{"formula": "Ca2Al2O5", "sg": "Ima2, #46", "xc": "rSCAN", "calculated largest energy gap near the Fermi level [eV]": 4.320, "calculated HOMO-LUMO gap [eV]": 4.320}
{"formula": "BaNiO3", "sg": "P63mc, #186", "case": "tantalum replacing barium, site fraction 1/6", "xc": "TASK", "net spin magnetisation per cell [μB]": 2.982, "max. atomic spin moment ms [μB]": 0.896}
{"formula": "CoNbGe2", "sg": "P4/nmm, #129", "case": "(101) surface plane, film 13.5 angstroms in thickness", "xc": "HSE03", "E_vac − EF [eV]": 4.74}
{"formula": "ordered Rb0.5Li0.5Br", "sg": "Immm, #71", "case": "(100) surface plane, film 4.3 angstroms in thickness", "xc": "HISS", "VBM depth below vacuum [eV]": 7.44}
{"formula": "Hg4Zn4SeSTe6", "sg": "P1", "xc": "PBEsol+D3(BJ)", "remark": "doubtful: it includes the strain energy of another functional's geometry", "E_form [eV/atom]": -0.16}
{"formula": "Nb8W", "sg": "I4/mmm", "case": "(110) surface, 13.8 Å film", "xc": "DFT-PBEsol", "E_vac − EF [eV]": 4.60}
{"formula": "PtS2", "case": "sheet", "xc": "vdW-DF-C09", "VBM depth below vacuum [eV]": 6.39}
{"formula": "NbMo2S5Se", "sg": "Cm, #8", "case": "sheet, 2 monolayers", "xc": "N12", "mean density of states in a window of roughly ±0.2 eV centred on EF [states/eV per atom]": 0.345}
{"formula": "AgAlSe2", "sg": "P3m1, #156", "case": "(11-20) surface plane, film 5.6 angstroms in thickness", "xc": "DFT-HSE06", "calculated minimum direct energy gap [eV]": 2.500, "experiment": "bulk AgAlSe2 (I-42d): band gap 2.5 eV"}
{"formula": "TiAl3-type Pd3In", "sg": "I4/mmm", "case": "Ca substituting for Pd (site 2 of 2), 1 in 24", "xc": "r2SCAN+SOC", "mean density of states in a window of roughly ±0.4 eV centred on EF [states/eV per atom]": 0.390}
{"formula": "PdAu", "sg": "Pmma, #51", "case": "(100) surface plane, film 4.7 angstroms in thickness", "xc": "r2SCAN+SOC", "mean density of states in a window of roughly ±0.2 eV centred on EF [states/eV per atom]": 0.886}
{"formula": "Hf3TiAs4", "sg": "P3m1", "case": "Nb substituting for Ti, 1 in 4", "xc": "optB88-vdW", "mean density of states in a window of roughly ±0.4 eV centred on EF [states/eV per atom]": 0.395}